Simulation summary

| crystal | symmetry | case | measured | functional | remark | result |
|---|---|---|---|---|---|---|
| rock-salt GaN | Fm-3m | - | GaN (wurtzite, P63mc): band gap 3.39 eV (298 K) | HSE06+D3(BJ) | - | computed smallest direct gap 3.617 eV |
| CoWP | Pnma | -0.5% uniaxial strain along [010] | - | AM05 | - | density of states within about 0.4 eV of the Fermi level 0.613 states/eV per atom |
| GeS | Cmcm | - | GeS (Pnma): band gap 1.59 eV (single crystal, room-temperature absorption) | HSE06@PBE | - | computed band gap 0.8 eV |
| HfTi3O8 | P-4m2 | +1% biaxial strain in the (100) plane | - | GW (G₀W₀@PBE) | - | computed smallest direct gap 3.868 eV |
| B1 LiF | - | - | - | PBE | doubtful | hole mass (harmonic mean over directions) 2.321 m_e |
| MnFeCo3Pd3 | P4mm | - | - | PBE | - | volume 13 Å³/atom |
| SnWO5 | I4mm | - | - | MACE-MPA-0 (machine-learned potential) | - | volume 19 Å³/atom |
| NbMoCu6 | P-6m2 | at 2 GPa | - | r2SCAN | - | change in volume -1.067 % |
| BaSi2O5 | C2/m | - | BaSi2O5 (Pnma): formation enthalpy -585.5 kcal/mol (298 K) | SevenNet-0+D3(BJ) (machine-learned potential) | - | energy of formation -2.8 eV/atom |
| NbMoN2 | P63/mmc | +1.6% uniaxial strain along [0001] | - | PBE | - | mean transverse strain -0.355 % |
| InAlO3 | P6_3/mmc | at 4.5 GPa | - | GW (G₀W₀@PBEsol) | - | computed smallest direct gap 4.673 eV |
| NaTlO | P6_3mc | - | - | PBE0@PBE | - | computed smallest direct gap 3.377 eV |
| Ru2CoPtAl4 | Cmmm | - | - | MACE-MPA-0 (machine-learned potential) | without LO-TO splitting | top optical phonon 374 cm-1 |
| TiAl3O6 | R3 | +2.25% biaxial strain in the (0001) plane, other dimensions held | - | PBEsol | - | net moment 0.1 μB/atom |
| CHfSiO6 | P1 | +3% biaxial strain in the (100) plane | - | PBEsol | doubtful | mean electron mass 2.14 m_e |
| rutile HfO2 | P42/mnm | +1.2% uniaxial strain along [100] | unstrained HfO2 (P21/c): highest zone-centre phonon 773 cm⁻¹ (Raman scattering) | PBEsol | without LO-TO splitting | top optical phonon 794 cm-1 |
| Ta2Se8I | I422 | +1.6% biaxial strain in the (001) plane | - | PBE | - | volume 29 Å³/atom |
| Bi5SbSe9 | - | isolated sheet | - | optB88-vdW | - | mean electron mass 0.12 m_e |
| ordered W0.5Mo0.5Te2 | - | isolated sheet, +1% biaxial strain in its plane | - | PBE0@PBE | - | computed band gap 2.3 eV |
| AsTaCl8 | P2 | on the lattice of SbTaCl8 | - | HSE06@PBE | - | computed band gap 3.6 eV |
| In2GaSc2Sb5 | Imm2 | - | - | MACE-MPA-0 (machine-learned potential) | - | energy of formation -0.2 eV/atom |
| ordered Hf0.5Zr0.5O2 | Cmmm | - | - | HSE06@PBE | - | computed smallest direct gap 5.545 eV |
| In2AlP3 | P3m1 | +1% biaxial strain in the (11-20) plane | - | GW (G₀W₀@PBE) | - | computed band gap 1.5 eV |
| ordered Sn0.25Si0.25Ge0.5 | P3m1 | +2.4% uniaxial strain along [11-20], other dimensions held | - | GFN1-xTB (tight binding) | - | energy relative to the unstrained cell 4.647 meV/atom; uniaxial stress, positive in tension 2.337 GPa |